Formula & Symmetry & System & measured & Method & Calculated band gap [eV] \\
\hline
InS & Pnnm & (001) in-plane biaxial strain of +1%, no out-of-plane cell relaxation & unstrained InS (Pnnm): band gap 1.9 eV (single crystal, 300 K, optical measurements) & r²SCAN & 1.77 \\
CsAuC$_{2}$ & P4/mmm & - & - & PBEsol+D3(BJ) & 1.72 \\
SrCaO2 & P4/nmm & 4 + 4 superlattice & - & r²SCAN & 3.84 \\
In$_{5}$NP$_{4}$ & R3m & +1.5% uniaxial strain parallel to [0001] & - & GGA-PBEsol & 0.00 \\